compound; symmetry; system; method; remark; calculated band gap [eV]; lab value
Cs2SnI6 double perovskite; -; +2% uniaxial strain along [001], other dimensions held; HSE06 hybrid DFT; -; 1.00; -
rock-salt CdS; Fm-3m; -; PBE0; -; 1.70; CdS (phase not stated): band gap = 2.4 eV (bulk crystal)
tetragonal IrRhAl2; #123; +2% biaxial strain in the (001) plane, other dimensions held; revTPSS; -; 0.00; -
hexagonal Mo2S3Te; #187; +2% biaxial strain in the (0001) plane, other dimensions held; DFT-LDA; -; 0.00; -
orthorhombic CdAgCu; #74; -; r2SCAN meta-GGA; -; 0.00; -
CuAl2; I4/mmm; +1.2% biaxial strain in the (001) plane; r2SCAN meta-GGA; -; 0.00; unstrained CuAl2 (CuAl2 type, I4/mcm): band gap = 0 eV (a metal, no gap)
orthorhombic Si5Ge2CSn2; #44; at 6 GPa; r2SCAN meta-GGA; -; 0.00; -
tetragonal MoGaAs; #107; -1.6% biaxial strain in the (110) plane; PW91; -; 0.00; -
trigonal VMoSeTe3; #164; -; RPBE; -; 0.00; -
rhombohedral Ti4Co7Ge3Si3; #160; at 4 GPa; DFT (PBEsol); -; 0.00; -
Fe3CoB2; Fmm2; +0.8% uniaxial strain along [010]; DFT (PBE); -; 0.00; -
tetragonal Fe3Co2Cu7; #115; on the lattice of Fe3Co2Ni7; RPBE; -; 0.00; -
ThLa; Pm-3m; on the lattice of ThDy; LDA+SOC; -; 0.00; -
GeSiN2O; Cm; -; GLLB-SC; -; 5.59; -
monoclinic La2ScLuO6; #6; -; r²SCANh; -; 4.70; -
cubic LaAlO3; #221; -; HSEsol; -; 4.73; LaAlO3 (amorphous): band gap = 5.6 eV
AuIn2; Fm-3m; -; PW91+SOC; -; 0.00; band gap = 0 eV (a metal, no gap)
TiSnS4; -; 2D sheet, -1% biaxial strain in its plane; HSE06 hybrid DFT; -; 0.77; -
orthorhombic CsHgBr3; #38; at 0.5 GPa; HSEsol; -; 0.00; CsHgBr3 (trigonal noncentrosymmetric, P32) at ambient pressure: band gap = 3.0 eV (powder, UV-vis diffuse reflectance)
monoclinic MnNiP2S6; #5; -; HSE03; -; 1.96; -
CdBi2Sb2Te7; P3m1; -; HSE06@PBE; -; 0.44; -
trigonal InAlBN3; #156; on the lattice of GaAlBN3; DFT-LDA; -; 1.63; -
rhombohedral Ge3Si; #160; +3.6% shear strain between [0001] and [11-20]; GFN1-xTB (tight binding); doubtful: the gap is so narrow that the bands may be crossed or inverted; 0.07; -
Fe6CoNi; Amm2; -; PW91; -; 0.00; -